r2SCAN+rVV10 gives Ge3Sb4 [P2/m, monoclinic] (ISPIN = 1) an average volume per atom of 29 Å³/atom. r2SCAN predicts that Nd2Tb4O8(O2) [C2/m, monoclinic] (remark: 4f moments left out) has a magnetic moment of 0.0 μB/atom. r2SCAN+rVV10 gives Y2FeS5 [I4/mmm, tetragonal] a ΔEf of -1.4 eV/atom. r2SCAN predicts that rock-salt NbC [Fm-3m] has a bulk modulus K of 313 GPa. As measured, it has a bulk modulus of 300 GPa (room-temperature experiment of Brown et al. 1966).